DFT results

| Compound | Symmetry | measured | Method | Result |
|---|---|---|---|---|
| Hg3K2S8Si2 | C2 | - | r²SCAN+rVV10 shifted to the HSE06 gap | RI at 589 nm (along b) 2.21; n (λ = 589 nm, E at 38° to a) 2.40; n (λ = 589 nm, E at 42° to c) 2.51 |
| FO7RuTa2 | Cmmm | - | r²SCAN shifted to the HSE06 gap | refractive index along the a axis at 589 nm 2.33; RI at 589 nm (along b) 2.42; c-axis refractive index at 589 nm 4.16 |
| BaInP | P3m1 | - | r²SCAN+rVV10 shifted to the HSE06 gap | n_o(589 nm) 4.19; c-axis refractive index at 589 nm 3.62 |
| K8Mo6O24Th | P-1 | - | r²SCAN shifted to the HSE06 gap | n (λ = 589 nm, E at 31° to c) 1.87; index of refraction at 589 nm along a principal axis tilted 56° from b 1.88; n (λ = 589 nm, E at 29° to a) 1.89 |
| Bi2BrErO4 | P4/mmm | - | r²SCAN shifted to the HSE06 gap | n_o(589 nm) 2.39; c-axis refractive index at 589 nm 2.31 |
| F2MgMnO8P2V | P1 | - | r²SCAN+U shifted to the HSE06 gap | n (λ = 589 nm, E at 29° to c) 0.92; index of refraction at 589 nm along a principal axis tilted 11° from b 1.51; n (λ = 589 nm, E at 48° to a) 1.80 |
| C16H12N2O2 | P-1 | - | r²SCAN+rVV10 shifted to the HSE06 gap | n (λ = 589 nm, E at 46° to c) 1.63; n (λ = 589 nm, E at 20° to a) 2.05; index of refraction at 589 nm along a principal axis tilted 34° from b 2.14 |
| Na3La2(BO3)3 | Amm2 | - | r²SCAN shifted to the HSE06 gap | refractive index along the a axis at 589 nm 1.73; RI at 589 nm (along b) 1.74; c-axis refractive index at 589 nm 1.73 |
| B2O4Sr | P21/c | B2O4Sr (Pbcn): refractive index 1.66 (powder, at 589 nm, greatest principal value, grain immersion) | r²SCAN shifted to the HSE06 gap | refractive index at 589 nm normal to the ab plane 1.68; RI at 589 nm (along b) 1.69; refractive index along the a axis at 589 nm 1.70 |
| La2Al4O9 | Pbam | - | r²SCAN shifted to the HSE06 gap | refractive index along the a axis at 589 nm 1.89; RI at 589 nm (along b) 1.89; c-axis refractive index at 589 nm 1.82 |
| dolomite-type B2BaO6Sn | - | - | r²SCAN shifted to the HSE06 gap | n_o(589 nm) 1.75; c-axis refractive index at 589 nm 1.69 |
| CdFeNpO6 | P42nm | - | r²SCAN+U shifted to the HSE06 gap | n_o(589 nm) 2.58; c-axis refractive index at 589 nm 2.63 |
| TlPb2NpCl8 | Pmmm | - | r²SCAN+rVV10 shifted to the HSE06 gap | refractive index along the a axis at 589 nm 2.02; RI at 589 nm (along b) 2.05; c-axis refractive index at 589 nm 2.02 |
| As2Hf2O12S | Cc | - | r²SCAN shifted to the HSE06 gap | n (λ = 589 nm, E at 49° to a) 1.65; n (λ = 589 nm, E at 14° to c) 1.66; RI at 589 nm (along b) 1.66 |
| Cs3HoSb2 | Ibam | - | r²SCAN+rVV10 shifted to the HSE06 gap | refractive index along the a axis at 589 nm 3.12; RI at 589 nm (along b) 3.17; c-axis refractive index at 589 nm 3.04 |
| CdMoO6Po | P-421m | - | r²SCAN+rVV10 shifted to the HSE06 gap | n_o(589 nm) 2.30; c-axis refractive index at 589 nm 2.20 |
| AsFO2Pb | Cmcm | - | r²SCAN shifted to the HSE06 gap | refractive index along the a axis at 589 nm 2.16; RI at 589 nm (along b) 2.24; c-axis refractive index at 589 nm 2.20 |
| TlPaCl6 | R-3 | - | r²SCAN+rVV10 shifted to the HSE06 gap | n_o(589 nm) 1.93; c-axis refractive index at 589 nm 1.92 |
| CoO12Ru2Sr6 | C2/m | - | r²SCAN+U shifted to the HSE06 gap | refractive index at 589 nm normal to the ab plane 2.28; RI at 589 nm (along b) 2.71; refractive index along the a axis at 589 nm 3.82 |
| Am3O4Br | Cmcm | - | r²SCAN shifted to the HSE06 gap | refractive index along the a axis at 589 nm 2.57; RI at 589 nm (along b) 2.57; c-axis refractive index at 589 nm 2.81 |
| CoNaS2 | P-3m1 | - | r²SCAN shifted to the HSE06 gap | n_o(589 nm) 3.48; c-axis refractive index at 589 nm 2.79 |
| CsLi3S5Y2 | Cmcm | - | r²SCAN shifted to the HSE06 gap | refractive index along the a axis at 589 nm 2.23; RI at 589 nm (along b) 2.17; c-axis refractive index at 589 nm 2.26 |
| C6H6KNaO7 | P-1 | - | r²SCAN+rVV10 shifted to the HSE06 gap | n (λ = 589 nm, E at 19° to a) 1.53; n(589 nm, E nearly ⊥ ac) 1.59; n (λ = 589 nm, E at 32° to c) 1.61 |
| GdS2Tl | R-3m | - | r²SCAN+rVV10 shifted to the HSE06 gap | n_o(589 nm) 2.77; c-axis refractive index at 589 nm 2.83 |
| TlIn2AcBr6 | R3 | - | r²SCAN+rVV10 shifted to the HSE06 gap | n_o(589 nm) 2.21; c-axis refractive index at 589 nm 2.26 |
| BaCu2GeS3Se | P1 | - | r²SCAN shifted to the HSE06 gap | principal refractive index at 589 nm (axis close to the bc-plane normal) 2.54; refractive index approximately perpendicular to (001) at a wavelength of 589 nm 2.57; RI at 589 nm (along b) 2.71 |
| Cd4MgO5 | I4/mmm | - | r²SCAN shifted to the HSE06 gap | n_o(589 nm) 2.33; c-axis refractive index at 589 nm 2.29 |
| MoO8V2 | Cmm2 | - | r²SCAN+rVV10 shifted to the HSE06 gap | refractive index along the a axis at 589 nm 2.57; RI at 589 nm (along b) 2.66; c-axis refractive index at 589 nm 2.39 |
| C28H34CuN4O6 | P-1 | - | r²SCAN+rVV10 shifted to the HSE06 gap | index of refraction at 589 nm along a principal axis tilted 14° from b 1.60; n (λ = 589 nm, E at 45° to a) 1.68; n (λ = 589 nm, E at 39° to c) 1.79 |
| C12H15ClN4O7 | P-1 | - | r²SCAN+rVV10 shifted to the HSE06 gap | n (λ = 589 nm, E at 30° to c) 1.62; index of refraction at 589 nm along a principal axis tilted 37° from b 1.99; n (λ = 589 nm, E at 54° to a) 2.51 |
| F5GaPd | Immm | - | r²SCAN shifted to the HSE06 gap | refractive index along the a axis at 589 nm 1.67; RI at 589 nm (along b) 1.53; c-axis refractive index at 589 nm 1.58 |
| RbSnSeS2 | P-1 | - | r²SCAN+rVV10 shifted to the HSE06 gap | index of refraction at 589 nm along a principal axis tilted 4° from b 2.33; n (λ = 589 nm, E at 22° to a) 2.55; n (λ = 589 nm, E at 46° to c) 2.65 |